Calculated properties

At the PBEsol level, O6PbSrZr2 (I-42m) (lattice parameters set to SrPbTi2O6 values) shows a calculated energy band gap of 3.31 eV.
According to LDA, Hf3O8Sn (P3m1) ((0001)-plane biaxial strain: +1.6%) has a calculated energy band gap of 3.77 eV.
At the HSE06@PBE level, 2H-tungsten diselenide (P6_3/mmc) ((0001)-plane biaxial strain: -0.75%) shows a calculated energy band gap of 1.28 eV. Experimentally, unstrained WSe2 (2H, P63/mmc) has a band gap of 1.3 eV (time-resolved ARPES).
At the HSE03 level, GeSi4Sn (Imm2) shows a calculated energy band gap of 0.70 eV.
According to HSE06@PBE, AgCl (Cmcm) (on the lattice of InCl) has a calculated energy band gap of 2.54 eV. In the lab, unstrained AgCl (phase not stated) shows a band gap of 3.2 eV (50 K).
According to WC, Pb5STe4 (R3m) has a calculated energy band gap of 0.51 eV.
According to r²SCAN+D4, Cu5Mg2 (I4/mmm) ((001)-plane biaxial strain: +3%) has a calculated energy band gap of 0.00 eV.
At the PBE level, GeSi2Sn (Cm) (+1% (001) biaxial strain, out-of-plane dimension fixed) shows a calculated energy band gap of 0.00 eV.
At the HSE06+D3(BJ)-ATM level, Mg2Se5Zn3 (R3m) shows a calculated energy band gap of 2.71 eV.
According to r2SCAN, Br3K4P3 (Cm) (under 1.5 GPa pressure) has a calculated energy band gap of 1.70 eV.
According to PBE, LaNaO2 (R-3m) has a calculated energy band gap of 1.98 eV.
At the HSEsol level, wurtzite AlN (P63mc) shows a calculated energy band gap of 5.50 eV. Measurements on it find a band gap of 6.0 eV (hexagonal).